DFT results

trigonal KMn3Sb4 in P-3m1, #164 by r2SCAN => formation energy per atom -0.28 eV/atom
Si3SbBr in P3m1 by r2SCAN+rVV10 => formation energy per atom -0.13 eV/atom
Mg5InTe6 in R-3m by r2SCAN => formation energy per atom -0.88 eV/atom
Ni2Ge2P in P21/m by r2SCAN => formation energy per atom -0.24 eV/atom
monoclinic BaLaTiN3 in P21/c, #14 by r2SCAN => formation energy per atom -1.58 eV/atom
orthorhombic CdGa2O4 in Pnma, #62 by HSE06 => formation energy per atom -1.65 eV/atom [experiment: CdGa2O4 (cubic): formation enthalpy = -1355.6 kJ/mol (298 K)]
rhombohedral HgBe3I6 in R-3, #148 by r2SCAN+rVV10 => formation energy per atom -0.51 eV/atom
CaGdO2 in R-3m by r2SCAN => formation energy per atom -3.06 eV/atom
CuScS2 in P3m1 by r2SCAN => formation energy per atom -1.49 eV/atom
cubic BeO in Pm-3n, #223 by r2SCAN => formation energy per atom -2.86 eV/atom [experiment: BeO (hexagonal, P63mc): formation enthalpy = -610.9 kJ/mol (293 K)]
tetragonal YFe5As in P4/nmm, #129 by r2SCAN => formation energy per atom -0.33 eV/atom
rhombohedral Tl2Mg2S3 in R-3m, #166 by r2SCAN => formation energy per atom -1.12 eV/atom
tetragonal Pb2MgNb2O10 in P42/mnm, #136 by r2SCAN => formation energy per atom -2.12 eV/atom
tetragonal LaPdAsO in P4/nmm, #129 by r2SCAN => formation energy per atom -1.90 eV/atom
MoBSe3 in P-3m1 by rev-vdW-DF2 => formation energy per atom -0.47 eV/atom
ZnHf4N3 in P63/mmc by r2SCAN => formation energy per atom -1.47 eV/atom
monoclinic Li6BaCa3P2N8 in P21/c, #14 by r2SCAN => formation energy per atom -1.01 eV/atom
Ba2La7As3Se4S2 in I4/mmm by r2SCAN => formation energy per atom -2.18 eV/atom
KNiMnSbO6 in P6322 by r2SCAN+U => formation energy per atom -1.75 eV/atom
rhombohedral Ti2AlC in R-3m, #166 by r2SCAN => formation energy per atom -0.71 eV/atom
trigonal BiTeI in P3m1, #156 by r2SCAN+D4 => formation energy per atom -0.42 eV/atom [experiment: formation enthalpy = -0.2853 eV/atom (298 K, EMF data of Aliev and Babanly 2008)]
rhombohedral NaScTe2 in R-3m, #166 by r2SCAN => formation energy per atom -1.42 eV/atom
triclinic Lu8InAl7O24 in P-1, #2 by r2SCAN => formation energy per atom -3.48 eV/atom
RhTaO4 in Cmm2 by r2SCAN => formation energy per atom -2.17 eV/atom
triclinic Cu12SnSi5O18 in P1, #1 by B3LYP => formation energy per atom -1.59 eV/atom
orthorhombic Ti7Ga2Sn2B8 in Pmn21, #31 by r2SCAN => formation energy per atom -0.85 eV/atom
tetragonal Zr25Pd3Ge12 in I4/mcm, #140 by r2SCAN => formation energy per atom -0.72 eV/atom
ScF2 in P21/c by r2SCAN => formation energy per atom -3.54 eV/atom
triclinic YSc2Ge6SbTe12 in P-1, #2 by r2SCAN => formation energy per atom -0.51 eV/atom
triclinic Sr8Ca7PdO16 in P-1, #2 by r2SCAN0 => formation energy per atom -2.85 eV/atom
tetragonal Sr2ZrGeO6 in I4/m, #87 by r2SCAN => formation energy per atom -3.05 eV/atom
hexagonal CuW2N3 in P-6m2, #187 by r2SCAN => formation energy per atom -0.41 eV/atom